Simulation summary

When KTlCr2F6 [Fm-3m] is calculated with DFT-PBEsol, the unit-cell edge length a is 8.291 Å, the mass density is 5.379 g/cm^3, the mean nearest-neighbour distance is 2.244 Å, the shortest K–neighbor distance in the first coordination shell is 2.931 Å and the longest center-to-vertex distance in the K coordination polyhedron is 2.931 Å.
When Ge4SSe2Te [No. 6] is calculated with rev-vdW-DF2, the unit-cell edge length a is 4.450 Å, the b lattice parameter is 3.920 Å, the lattice parameter c is 11.07 Å, the mass density is 5.231 g/cm^3, the mean nearest-neighbour distance is 2.559 Å and the interaxial angle β in the conventional cell is 90.63 °.
When Na2BiSbO6 [No. 146] (+2% biaxial strain in the (0001) plane) is calculated with DFT-PBE, the unit-cell edge length a is 5.644 Å, the lattice parameter c is 16.07 Å, the mass density is 5.311 g/cm^3, the mean nearest-neighbour distance is 2.127 Å, the shortest Bi–neighbor distance in the first coordination shell is 2.155 Å and the longest center-to-vertex distance in the Bi coordination polyhedron is 2.188 Å.
When TaReSe3Te [P3m1] (at 1.5 GPa) is calculated with PBE+D3(BJ), the unit-cell edge length a is 3.419 Å, the lattice parameter c is 12.39 Å, the mass density is 9.685 g/cm^3, the mean nearest-neighbour distance is 2.581 Å, the shortest Re–neighbor distance in the first coordination shell is 2.524 Å and the longest center-to-vertex distance in the Re coordination polyhedron is 2.526 Å.
When wurtzite BeO (+0.5% biaxial strain in the (0001) plane) is calculated with DFT-PBEsol, the unit-cell edge length a is 2.710 Å, the lattice parameter c is 4.369 Å, the mass density is 2.990 g/cm^3, the mean nearest-neighbour distance is 1.652 Å, the shortest Be–neighbor distance in the first coordination shell is 1.652 Å and the longest center-to-vertex distance in the Be coordination polyhedron is 1.654 Å. In experiments on unstrained BeO (alpha, hexagonal, P63mc), the density is 3 g/cm³. In experiments on unstrained BeO (hexagonal, P63mc), a = 2.7, c = 4.384 Å.
We ran PBE+D3(BJ) on Sn2PtSe6 [No. 164] (at 1.5 GPa) and found that its unit-cell edge length a is 3.807 Å, its lattice parameter c is 16.22 Å, its mass density is 7.392 g/cm^3, its mean nearest-neighbour distance is 2.653 Å, its shortest Se–neighbor distance in the first coordination shell is 2.529 Å and its longest center-to-vertex distance in the Se coordination polyhedron is 2.718 Å.
We ran DFT-PBEsol on orthorhombic LaScO3 [No. 62] (+1.5% uniaxial strain along [001]) and found that its unit-cell edge length a is 5.733 Å, its b lattice parameter is 8.005 Å, its lattice parameter c is 5.724 Å, its mass density is 5.863 g/cm^3, its mean nearest-neighbour distance is 2.151 Å and its shortest La–neighbor distance in the first coordination shell is 2.379 Å. In the lab, LaScO3 (Pnma) shows a = 5.794, b = 8.095, c = 5.678 Å (295 K, on the paper's own axes). In the lab, unstrained LaScO3 (perovskite, Pnma) shows a density of 5.786 g/cm³ (from unit-cell volume).
We ran DFT-PBEsol on FePt3 [No. 123] (at 4.5 GPa) and found that its unit-cell edge length a is 3.844 Å, its lattice parameter c is 3.801 Å, its mass density is 18.95 g/cm^3, its mean nearest-neighbour distance is 2.703 Å, its shortest Fe–neighbor distance in the first coordination shell is 2.703 Å and its longest center-to-vertex distance in the Fe coordination polyhedron is 2.718 Å. Experiment gives FePt3 (isoferroplatinum, Pm-3m) at ambient pressure a density of 18.42 g/cm³ (calculated from X-ray cell).
When Pb2HfTiO6 [No. 25] (-1% biaxial strain in the (001) plane) is calculated with DFT-PBEsol, the unit-cell edge length a is 3.973 Å, the b lattice parameter is 7.851 Å, the lattice parameter c is 4.281 Å, the mass density is 9.162 g/cm^3, the mean nearest-neighbour distance is 2.030 Å and the shortest O–neighbor distance in the first coordination shell is 1.760 Å.
We ran DFT-PBE on SmCo9NiAu3 [No. 42] and found that its unit-cell edge length a is 11.58 Å, its b lattice parameter is 11.77 Å and its lattice parameter c is 11.72 Å.
When Na2Fe5Bi [No. 63] is calculated with DFT-PBE, the unit-cell edge length a is 4.217 Å, the b lattice parameter is 15.68 Å and the lattice parameter c is 8.570 Å.
When Ga4Te3Se [P3m1] (+3% uniaxial strain along [0001]) is calculated with r²SCAN+D3(BJ), the unit-cell edge length a is 3.989 Å, the lattice parameter c is 17.23 Å, the mass density is 5.178 g/cm^3, the mean nearest-neighbour distance is 2.525 Å, the shortest Se–neighbor distance in the first coordination shell is 2.535 Å and the longest center-to-vertex distance in the Se coordination polyhedron is 2.535 Å.
When Ag2Cu2Al [Immm] (-1.2% biaxial strain in the (100) plane) is calculated with DFT-r2SCAN, the unit-cell edge length a is 2.859 Å, the b lattice parameter is 3.634 Å, the lattice parameter c is 13.79 Å, the mass density is 8.574 g/cm^3, the mean nearest-neighbour distance is 2.637 Å and the shortest Al–neighbor distance in the first coordination shell is 2.722 Å.
We ran DFT-PBE on SnSi3O8 [No. 160] (at 1.5 GPa) and found that its unit-cell edge length a is 5.437 Å, its lattice parameter c is 27.52 Å, its mass density is 2.341 g/cm^3, its mean nearest-neighbour distance is 1.634 Å and its mean bond length between the Sn site and its 4 nearest neighbours is 1.887 Å.
When Al5InGa2Sb2As6 [No. 6] (-1% uniaxial strain along [010]) is calculated with DFT-PBEsol, the unit-cell edge length a is 5.856 Å, the b lattice parameter is 4.098 Å, the lattice parameter c is 16.56 Å, the mass density is 4.521 g/cm^3, the mean nearest-neighbour distance is 2.491 Å and the shortest In–neighbor distance in the first coordination shell is 2.596 Å.
We ran DFT-PBEsol on W2MoSi6 [No. 12] and found that its unit-cell edge length a is 11.97 Å, its b lattice parameter is 4.530 Å, its lattice parameter c is 4.522 Å, its mass density is 8.715 g/cm^3, its mean nearest-neighbour distance is 2.593 Å and its interaxial angle β in the conventional cell is 100.8 °.
When HfTiC2 [No. 12] (+3.6% biaxial strain in the (100) plane) is calculated with DFT-r2SCAN, the unit-cell edge length a is 10.36 Å, the b lattice parameter is 3.298 Å, the lattice parameter c is 5.702 Å, the mass density is 8.679 g/cm^3, the mean nearest-neighbour distance is 2.239 Å and the shortest C–neighbor distance in the first coordination shell is 2.206 Å.
When Mn3Co3Sn2 [No. 115] (-2.4% biaxial strain in the (001) plane) is calculated with DFT-PBEsol, the unit-cell edge length a is 3.635 Å, the lattice parameter c is 7.895 Å, the mass density is 9.216 g/cm^3, the mean nearest-neighbour distance is 2.571 Å, the shortest Sn–neighbor distance in the first coordination shell is 2.570 Å and the longest center-to-vertex distance in the Sn coordination polyhedron is 2.710 Å.
We ran DFT-PBE on NaLiTaNbO6 [R3] (-0.8% biaxial strain in the (0001) plane) and found that its unit-cell edge length a is 5.346 Å, its lattice parameter c is 14.01 Å, its mass density is 5.746 g/cm^3, its mean nearest-neighbour distance is 1.976 Å, its shortest Li–neighbor distance in the first coordination shell is 2.200 Å and its longest center-to-vertex distance in the Li coordination polyhedron is 2.238 Å.
When Ir2Co5Ni [No. 12] (-1.6% uniaxial strain along [100]) is calculated with DFT-PBEsol, the unit-cell edge length a is 8.563 Å, the b lattice parameter is 5.156 Å, the lattice parameter c is 4.338 Å, the mass density is 13.45 g/cm^3, the mean nearest-neighbour distance is 2.499 Å and the shortest Ir–neighbor distance in the first coordination shell is 2.499 Å.
We ran DFT-PBEsol on CaCu5-type LaNi5 [No. 191] (+1.6% biaxial strain in the (0001) plane) and found that its unit-cell edge length a is 4.995 Å, its lattice parameter c is 3.874 Å, its mass density is 8.576 g/cm^3, its mean nearest-neighbour distance is 2.493 Å, its shortest Ni–neighbor distance in the first coordination shell is 2.415 Å and its longest center-to-vertex distance in the Ni coordination polyhedron is 2.498 Å. Measurements on unstrained LaNi5 (CaCu5 type, P6/mmm) find a density of 8.3 g/cm³ (X-ray density from lattice constants). Measurements on unstrained LaNi5 (P6/mmm) find a = 5.016 Å (295 K, neutron powder diffraction).
We ran PBE+U on NiZnSi2O6 [No. 15] and found that its unit-cell edge length a is 9.817 Å, its b lattice parameter is 9.173 Å, its lattice parameter c is 5.342 Å and its interaxial angle β in the conventional cell is 111.0 °.
We ran DFT-PBEsol on Li4NCl [No. 166] and found that its unit-cell edge length a is 3.612 Å, its lattice parameter c is 19.63 Å, its mass density is 1.734 g/cm^3 and its mean nearest-neighbour distance is 2.067 Å. In experiments on it, a = 3.662, c = 19.772 Å (powder).
We ran DFT-PBEsol on Li2Ni3SbO8 [R-3m] and found that its unit-cell edge length a is 5.781 Å, its lattice parameter c is 14.62 Å, its mass density is 5.178 g/cm^3 and its mean nearest-neighbour distance is 1.925 Å.
When an isolated sheet of VSnSe4 (+1% uniaxial strain in its plane, at right angles to a shortest lattice vector) is calculated with DFT-PBEsol, the unit-cell edge length a is 3.459 Å, the b lattice parameter is 6.637 Å, the mean nearest-neighbour distance is 2.519 Å, the height difference Δz between the highest and lowest atoms is 3.107 Å, the shortest V–neighbor distance in the first coordination shell is 2.465 Å and the longest center-to-vertex distance in the V coordination polyhedron is 2.503 Å.
We ran DFT-PBE on NbW4 [R-3m] and found that its unit-cell edge length a is 4.528 Å, its lattice parameter c is 13.87 Å, its mass density is 16.76 g/cm^3 and its mean nearest-neighbour distance is 2.762 Å.
We ran DFT-PBE on LaYS3 [No. 156] (+3.6% uniaxial strain along [0001]) and found that its unit-cell edge length a is 4.473 Å, its lattice parameter c is 7.367 Å, its mass density is 4.214 g/cm^3, its mean nearest-neighbour distance is 2.803 Å, its shortest S–neighbor distance in the first coordination shell is 2.671 Å and its longest center-to-vertex distance in the S coordination polyhedron is 3.784 Å.
When Mo4AlSe8 [No. 216] (started as F-43m) is calculated with DFT-PBE, the unit-cell edge length a is 10.28 Å, the mass density is 6.376 g/cm^3, the mean nearest-neighbour distance is 2.455 Å and the minimum Mo–neighbor distance d_min is 2.475 Å.
We ran DFT-r2SCAN on In3Ga3PAs5 [No. 25] (-0.75% uniaxial strain along [001]) and found that its unit-cell edge length a is 4.144 Å, its b lattice parameter is 12.41 Å, its lattice parameter c is 5.832 Å, its mass density is 5.309 g/cm^3, its mean nearest-neighbour distance is 2.486 Å and its shortest Ga–neighbor distance in the first coordination shell is 2.396 Å.
When CrGaF5 [Immm] is calculated with DFT-PBEsol, the unit-cell edge length a is 3.748 Å, the b lattice parameter is 6.269 Å, the lattice parameter c is 7.642 Å, the mass density is 4.008 g/cm^3, the mean nearest-neighbour distance is 1.896 Å and the shortest Ga–neighbor distance in the first coordination shell is 1.874 Å.
When Cs3RbCr2O5 [Cm] is calculated with PBE+U, the unit-cell edge length a is 11.85 Å, the b lattice parameter is 6.814 Å, the lattice parameter c is 8.306 Å and the interaxial angle β in the conventional cell is 103.5 °.
We ran rev-vdW-DF2 on AlBN2 [No. 187] and found that its unit-cell edge length a is 2.884 Å, its lattice parameter c is 6.341 Å, its mass density is 2.393 g/cm^3 and its mean nearest-neighbour distance is 1.665 Å.